First-principles data

davemaoite (monocalcium silicate) (Pm-3m), -1.5% strain applied along the [001] axis
functional: DD-RSH-CAM
calculated direct gap Eg,dir: 8.535 eV

In₃Ga₄NAs₆ (Cm)
functional: r²SCAN
cell volume per atom: 23.0 Å^3/atom

Al5P2Bi3 (Imm2)
functional: WC
near-Fermi-level density of states (DOS, window half-width ≈ 0.2 eV): 0.028 states/eV per atom

YRh₄Si₆ (I-42m)
functional: MS0
formation enthalpy: -0.60 eV per atom

BaSr₂MgTe₄ (P-1)
functional: HSE06
formation enthalpy: -1.66 eV per atom

C22H12S4 (P-1)
functional: rVV10
remark: doubtful: the cell isn't fully relaxed
calculated direct gap Eg,dir: 1.578 eV

Mg₃Zn₃Se₅Te (P3m1), fixed Cd₃Zn₃Se₅Te cell
functional: HSE06
calculated E_gap: 1.66 eV

BaPt2P (I41/amd), +3% biaxial strain in the (110) plane
functional: HSE06
calculated E_gap: 0.00 eV

MnRh5Cu2 (I4/mmm), +0.8% biaxial strain in the (100) plane
functional: PET-OMat-S (machine-learned potential)
E(ε) − E(0): 1.317 meV per atom
mean in-plane stress σ∥ (positive = tensile): 1.942 GPa

Mg2Hf2SbAs (Cmcm)
functional: GGA-PBEsol
near-Fermi-level density of states (DOS, window half-width ≈ 0.4 eV): 0.419 states/eV per atom

Pb₃SnTe₄ (Cmmm)
functional: HSE06
calculated direct gap Eg,dir: 0.777 eV

In2WO6 (C2/m), on the lattice of Bi2WO6
functional: r²SCAN
remark: doubtful
harmonic mean of the directional hole effective masses: 2.721 m₀

Al₃In₃Se₂S₄ (P1)
functional: LDA
remark: doubtful: it includes the strain energy of another functional's geometry
formation enthalpy: -0.79 eV per atom

AuCu3-type YTl₃
functional: GGA-PBEsol
average band velocity magnitude at EF: 7.340 10⁵ m/s

Rb2Li2ZrSe4 (C222)
functional: GGA-PBEsol
formation enthalpy: -1.28 eV per atom

K₇Ag₅Sb₄O₁₆ (P2)
functional: SevenNet-0 (machine-learned potential)
cell volume per atom: 16.3 Å^3/atom

ZrTiGe2O8 (I-4), -1.2% biaxial strain in the (001) plane
functional: DD-r2SCANH
calculated E_gap: 5.06 eV

WMo₃Se₈ (P-6m2), -3% (0001) biaxial strain, out-of-plane dimension fixed
functional: r²SCAN
electron effective mass m*: 0.44 m₀

Sn₂Pt₃S₅Se₅ (P3m1), P = 8 GPa
functional: r2SCAN+D3(BJ)
near-Fermi-level density of states (DOS, window half-width ≈ 0.4 eV): 0.145 states/eV per atom

PdFe₈Pt (Cmmm)
functional: HLE17
magnetic moment: 2.25 μB per atom

ScSb3S3Te3 (Pm)
functional: r2SCAN0
calculated E_gap: 1.34 eV

UPt₄B (P6/mmm), +1.5% (11-20) biaxial strain, out-of-plane dimension fixed
functional: r²SCAN
remark: doubtful: the cells may be in different spin or electronic states, so their differences needn't come from the stated change
magnetic moment: 0.45 μB per atom

AuScBrI₃ (P1)
functional: PET-OMat-S+D3(BJ) (machine-learned potential)
bulk modulus B0: 9 GPa

HgZn4SeTe4 (Cm), at 1.5 GPa
functional: r²SCAN
harmonic mean of the directional hole effective masses: 0.401 m₀

cyclododecasulfur (elemental sulfur), biaxial ε∥ = +1.5%, (001) plane
functional: r2SCAN+D3(BJ)
harmonic mean of the directional hole effective masses: 1.196 m₀
E(ε) − E(0): 0.622 meV per atom
mean in-plane stress σ∥ (positive = tensile): 0.364 GPa

PbHgS₂ (P2₁/m)
functional: HSEsol
calculated direct gap Eg,dir: 1.356 eV
harmonic mean of the directional hole effective masses: 0.748 m₀

L10 NiFe (P4/mmm), -1.5% uniaxial strain along [100]
functional: LDA
remark: not the ground state
magnetic moment: 0.00 μB per atom
expt.: unstrained Fe0.5Ni0.5 (alloy, Fm-3m): saturation moment per atom = 1.69 μB (experimental value quoted from Swartzendruber et al.)

TaCo2Al (Fm-3m), +2% biaxial strain in the (110) plane
functional: OFR2
near-Fermi-level density of states (DOS, window half-width ≈ 0.2 eV): 0.234 states/eV per atom
average band velocity magnitude at EF: 4.310 10⁵ m/s
degree of spin polarisation around EF: 99.96 %
largest atomic spin magnetic moment: 1.060 μB
E(ε) − E(0): 12.26 meV per atom
mean in-plane stress σ∥ (positive = tensile): 7.904 GPa
expt.: unstrained TaCo2Al (Fm-3m): ordered moment = 0.75 μB (for Co)

CoPd₂Ni₃GeSi₅ (Pmm2)
functional: GGA-PBEsol
near-Fermi-level density of states (DOS, window half-width ≈ 0.4 eV): 0.322 states/eV per atom

MgBeZn2Se4 (I-42m)
functional: HSE06
cell volume per atom: 22.2 Å^3/atom

BaSrPb₄O₆ (Amm2)
functional: HSE06
formation enthalpy: -1.65 eV per atom

HfZr₂TiTe₈ (P2/m), P = 4 GPa
functional: r2SCAN+D3(BJ)
largest Hf–ligand distance in the first coordination shell: 2.827 Å
volume change: -9.783 %